Computed values

monoclinic Tl3Y2AcTe6 (C2/m); HSE06; calculated bandgap: 1.40 eV
cubic SnPt2Y (Fm-3m); HSE06; calculated bandgap: 0.00 eV
trigonal SrMg2SbBi (P3m1), at the lattice parameters of BaMg2SbBi; HSE06; calculated bandgap: 1.26 eV
LuScZnIn (I4/mmm), -1.5% biaxial strain in the (110) plane; HSE06; calculated bandgap: 0.00 eV
rhombohedral LiGeP (R3m); HSE06; calculated bandgap: 0.81 eV
triclinic Ga3AlIn2Sb6 (P1); HSE06; calculated bandgap: 0.73 eV
Heusler MnCo2Sb (Fm-3m); LDA; calculated bandgap: 0.00 eV
rhombohedral Bi2SrO4 (R-3m); DD-r2SCANH; calculated bandgap: 3.86 eV
triclinic Ag4S3O3 (P1); M11; calculated bandgap: 5.15 eV
CaZrF6 (Fm-3m), on the lattice of CaTiF6; GLLB-SC; calculated bandgap: 12.20 eV
trigonal Al3Hg3S3IBr2 (P31m); HSE03; calculated bandgap: 1.19 eV
monoclinic Zn2NaK3Se4 (Cm); HSE06; calculated bandgap: 3.02 eV
monoclinic PbK2STe (P21/m), [100], [010] shear strain component = +2.4%; PBEsol; calculated bandgap: 1.15 eV
AlB2N3 (Cm), -1% biaxial strain in the (001) plane; PBEsol0; calculated bandgap: 4.66 eV
trigonal Mn2CaAs2 (P-3m1), +3% equibiaxial strain in (0001); HISS (remark: not the ground state; doubtful); calculated bandgap: 0.68 eV
cubic PdAgP (F-43m); HSE12s; calculated bandgap: 0.00 eV
YScCu2Ga2 (P-3m1), at 9 GPa; vdW-DF3-opt1; calculated bandgap: 0.00 eV
tetragonal ZnMoO4 (zinc molybdate) (I41/a); r2SCAN50; calculated bandgap: 6.34 eV; vs lab value: ZnMoO4 (wolframite, P2/c): band gap = 3.22 eV
rhombohedral PbSnO3 (lead metastannate) (R-3), P = 3 GPa; HSEsol; calculated bandgap: 3.79 eV; vs lab value: PbSnO3 (Fd-3m) at ambient pressure: band gap = 2.8 eV (powder, UV-vis diffuse reflectance)
trigonal Sn2HfTe6 (P-3m1); r2SCAN+rVV10; calculated bandgap: 0.00 eV
Ba2MnTeO6 (Fm-3m), +1.5% biaxial strain in the (001) plane, other dimensions held; r²SCAN (remark: not the ground state); calculated bandgap: 0.66 eV
B2NP (P-4m2); GW (G0W0 from r2SCAN); calculated bandgap: 2.33 eV
rhombohedral tungsten disulfide, P = 1.5 GPa; HSE06+D3(BJ); calculated bandgap: 1.25 eV; vs lab value: WS2 (3R, R3m) at ambient pressure: optical gap = 2.07 eV
triclinic PbSnCl2I2 (P-1); B1WC; calculated bandgap: 3.08 eV
In2Al5As4Bi3 (R3m); HSE06; calculated bandgap: 0.00 eV
tetragonal CuNiRuTi3 (P4mm); r²SCAN; calculated bandgap: 0.00 eV
RhPd (P-6m2), on the lattice of PtPd; HSE12; calculated bandgap: 0.00 eV
orthorhombic GaCd2PN4 (Pmn21); HSE06; calculated bandgap: 2.04 eV
orthorhombic RuV5 (Cmmm); HSE03+SOC; calculated bandgap: 0.00 eV
hexagonal Li5Se (P-62m), at the lattice parameters of Ag5Se; HSE06; calculated bandgap: 0.00 eV
rhombohedral Al2In3N2P3 (R3m), +1.2% strain applied along the [1-100] axis; HSE06; calculated bandgap: 0.00 eV
monoclinic Al2AuPdTa2 (C2/m); HSE03; calculated bandgap: 0.00 eV